Crystal & Symmetry & System & Theory & Remark & Result & lab value \\
\hline
POBr$_3$ (phosphorus oxybromide) & Aem2, No. 39 & - & HSE06+D3 & - & mean atomic volume 33.2 Å^3/atom & POBr3 (Pnma): volume = 29.13 Å³/atom (diffraction) \\
Fr$_2$I$_3$K & P$\bar{3}$m1, No. 164 & P3m1 order with 33% unlike pairs & PET-MAD-S 1.6+D3(BJ) (machine-learned potential) & - & mean atomic volume 54.2 Å^3/atom & - \\
B2 RhAl & Pm-3m & -2% biaxial strain in the (110) plane & DFT (r2SCAN) & - & theoretical band gap 0.00 eV & - \\
CdGeRb$_2$Se$_4$ & I$\bar{4}$, No. 82 & - & PET-MAD-S 1.6 (machine-learned potential) & - & formation energy -0.95 eV/atom & - \\
Co3NiAl4 & P3m1 & - & r²SCAN+rVV10 & - & C13 83.19 GPa; C33 195.1 GPa; C44 50.57 GPa; maximum local spin moment 1.823 μB; Poisson's ratio ν$_H$ in the Hill approximation 0.307; polycrystalline longitudinal sound velocity 6.143 km s⁻¹ & - \\
Mo$_2$S$_3$Ta$_2$Te$_5$ & P3m1, No. 156 & on the lattice of Mo2V2S3Te5 & hybrid DFT (HSE06) & - & density of states within about 0.4 eV of the Fermi energy 0.220 states/eV per atom; electron spin polarization in an energy window around E$_F$ -24.74 %; maximum local spin moment 0.455 μB & - \\
Pt$_7$Zr & I4/mmm, No. 139 & - & MACE-MPA-0 (machine-learned potential) & - & mean atomic volume 16.1 Å^3/atom & - \\
GeI$_4$K$_2$ & I4/mmm, No. 139 & - & DFT-PBEsol & - & formation energy -1.12 eV/atom & - \\
Al$_4$CN$_2$S & I$\bar{4}$2m, No. 121 & - & hybrid DFT (HSE06) & - & bulk modulus B$_0$ 161 GPa & - \\
SrCu2O4 & I41/a & - & DFT (r2SCAN) & - & mean atomic volume 12.1 Å^3/atom & - \\
CaPtSn & P2$_1$3, No. 198 & on the lattice of SrPtSn & DFT-PBEsol & - & density of states within about 0.4 eV of the Fermi energy 0.516 states/eV per atom & - \\
Mg$_2$GeO$_4$ (magnesium orthogermanate) & Cmc2$_1$, No. 36 & - & SevenNet-0 (machine-learned potential) & - & mean atomic volume 9.7 Å^3/atom & Mg2GeO4 (Fd-3m): volume = 10.01 Å³/atom (diffraction) \\
cubic perovskite sodium tantalate & - & - & hybrid DFT (HSE06) & - & theoretical band gap 3.77 eV & NaTaO3 (perovskite, Pnma): band gap = 4.0 eV (powder, diffuse reflectance) \\
AlB$_2$BiO$_6$ & C2, No. 5 & +2.25% shear strain between [100] and [010] & PBE0@PBE & - & theoretical band gap 6.35 eV & - \\
Cl$_6$CsHgTl & P312, No. 149 & - & TASK & doubtful & hole effective mass (harmonic mean over directions) 5.804 m_e & - \\
AlP$_3$Ta$_8$ & P422, No. 89 & - & GAM & - & density of states within about 0.4 eV of the Fermi energy 0.564 states/eV per atom & - \\